DFT results

With DFT-PBEsol, we obtain for Ti2TaNbCo12 in I4/mmm a calculated energy band gap of 0.00 eV.

Calculations on the (010) face of Ga₄PAs₃ in Cm (6.0 Å slab) with DFT-PBE yield an E_surf of 0.63 J/m2.

Measurements on Al0.5In0.5N (alloy, wurtzite, P63mc) find an optical gap of 2.56 eV (film, sputtered on sapphire, degenerate n-type 10^20-10^21 cm-3, Burstein-Moss shifted). Calculations on a neutral Cu interstitial defect (Cuᵢ) in InAlN₂ in I4̄2d (32 atoms per supercell) with DFT-PBEsol yield a calculated widest gap in the density of states around E_F of 0.675 eV and a calculated energy of the lowest unoccupied state relative to the highest occupied state of 0.000 eV.

Measurements on Ta2Co (I4/mcm) find a volume of 15.49 Å³/atom (diffraction). With DFT-PBE, we obtain for Ta₂Co in I4/mcm a volume per atom of 15.6 Å³/atom.

With optB88-vdW, we obtain for a neutral As-site vacancy (V_As) in Ca₂Mg₄AsN₃ in Cm (50-atom supercell, referenced to the pure elements) (remark: doubtful: it includes the strain energy of another functional's geometry) a formation enthalpy of 2.72 eV.

With DFT-r2SCAN, we obtain for a Sb-for-S substitution (Sb_S) (site 1 of 4) in Nb₂WMoS₈ in P6̄m2 (1 in every 24 substituted) a DOS near E_F (about ±0.4 eV) of 0.355 states/eV per atom.

Calculations on Al₂AsSb in P3m1 with DFT-PBEsol yield a calculated energy band gap of 0.28 eV.

With DFT (LDA), we obtain for the (010) face of Ge₂SiC₃ in Cm (9.6 Å slab) (remark: doubtful: it includes the strain energy of another functional's geometry) an E_surf of 1.58 J/m2.